DFT results

r2SCAN+rVV10 gives Y2Se3 [Pnma] a calculated electronic band gap of 0.69 eV.

HSE06 predicts that ZrBaNaSbO6 [P42/mmc] has a calculated electronic band gap of 5.07 eV.

r²SCAN gives Ti8Al3N7 [R-3m] a calculated electronic band gap of 0.00 eV.

HSE06 gives orthorhombic antiperovskite Ca3PN a calculated electronic band gap of 2.10 eV.

r²SCAN predicts that WHf11Sc12N24 [P-6m2] has a calculated electronic band gap of 0.00 eV.

HSE06+D3 predicts that Hg2CdSeS2 [Cmc21] has a calculated electronic band gap of 0.88 eV.

HSE06 gives Mg2NiZn3 [R-3m] a calculated electronic band gap of 0.00 eV.

HSE06 gives Al5Si4C4N5 [Cmc21] a calculated electronic band gap of 3.56 eV.

HSE06 predicts that PaO4B [Amm2] has a calculated electronic band gap of 4.92 eV.

HSE06 predicts that LaSiCN [I212121] has a calculated electronic band gap of 1.29 eV.

HSE06 with spin-orbit coupling gives Bi3TeS2 [P-3m1] a calculated electronic band gap of 0.12 eV.

r²SCAN gives TiB2 [C2/m] a calculated electronic band gap of 0.00 eV. Experimentally, TiB2 (P6/mmm) has a band gap of 0 eV (a metal, no gap).

HSE06 gives K2NiF4-type TiSr2O4 a calculated electronic band gap of 3.57 eV. Experimentally, it has a band gap of 3.33 eV (Ruddlesden-Popper n=1 layered perovskite, tetragonal, powder, UV-Vis diffuse reflectance).

HSE06 predicts that K2N2O5 [Pmn21] has a calculated electronic band gap of 4.33 eV.

HSE06 gives In2C3N6 [Im-3] a calculated electronic band gap of 3.81 eV.

HSE06 gives In7Te8Cl5 [P1] a calculated electronic band gap of 1.03 eV.